First-principles data

compound; space group; system; experiment; theory; remark; theoretical lowest direct bandgap [eV]
KBOC (K3B6O10Cl); R3m, No. 160; on the r2SCAN structure; -; G0W0 from HSE06; -; 9.23
K3Ta2AsS11; Cc, No. 9; -; optical gap = 2.21 eV (powder, electronic absorption spectroscopy); HSE06+D3; -; 2.83
bromellite (beryllium monoxide); -; on the r2SCAN structure; band gap = 10.5 eV (300 K, average over anisotropy); G0W0 from HSE06; -; 11.55
Hg3Se2Br2; C2/m, No. 12; on the r2SCAN+rVV10 structure; band gap = 2.22 eV (direct); HISS; -; 2.87
AsSeI; P21/c; on the r2SCAN+rVV10 structure; -; LAK; -; 1.82
monoclinic TlGaSe2; C2/c; -; -; LAK; -; 2.15
PbCu2O2; C2/c, No. 15; -; band gap = 1.7 eV (powder, optical measurement); MS2; -; 0.61
orthorhombic elemental iodine; Cmce, No. 64; on the r2SCAN+rVV10 structure; band gap = 1.3 eV; PBEsol-1/2; -; 1.09
beta-yttrium(III) fluoride; -; -; -; vdW-DF3-opt2; -; 7.90
bismuth copper selenium oxide (BiCuOSe); P4/nmm, No. 129; -; -; r2SCAN, corrected for spin-orbit coupling; -; 0.21
SrMgSnSe4; Fdd2, No. 43; on the r2SCAN+rVV10 structure; -; G0W0 from r2SCAN; -; 3.43
cobalt difluoride (CoF2); P4_2/mnm, No. 136; -; -; PBE+U; -; 3.56
potassium trihydrogen selenite (KH3Se2O6); Pbcn, No. 60; on the r2SCAN+rVV10 structure; optical gap = 4.88 eV (single crystal, 293 K, optical absorption edge); G0W0 from r2SCAN; -; 7.62
inverse spinel magnesium thioindate; Imma, No. 74; on the r2SCAN structure; -; G0W0 from r2SCAN, plus r2SCAN's shift by spin-orbit coupling; -; 2.29
monoclinic strontium chromate(VI); -; -; -; rev-vdW-DF2; -; 2.77
CsErZnTe3; Cmcm; -; band gap = 2.12 eV (orthorhombic, approximate); HSEsol; 4f levels left out; 2.03
malayaite (CaSnSiO5); -; -; -; r2SCAN, corrected for spin-orbit coupling; -; 4.32
CsCu2I3; Cmcm, No. 63; -; -; LDA; -; 1.88
rocksalt sodium bromide; Fm-3m, No. 225; -; band gap = 7.1 eV; vdW-DF3-opt2; -; 4.07
lithium metagallate (LiGaO2); Pna2_1, No. 33; -; band gap = 5.6 eV (powder, optical band gap); rev-vdW-DF2; -; 3.23
Mg2Pb; Fm-3m; on the r2SCAN structure; -; G0W0 from HSE06; -; 0.67
K2ZnSn2Se6; P4/ncc, No. 130; on the r2SCAN+rVV10 structure; -; CAM-B3LYP; -; 5.19
zincblende carborundum; -; -; smallest direct gap = 6.0 eV (3C, 298 K); r2SCAN-L; -; 4.83
cubic lutetium(III) oxide; -; -; band gap = 5.8 eV (cubic); r2SCAN0; -; 6.41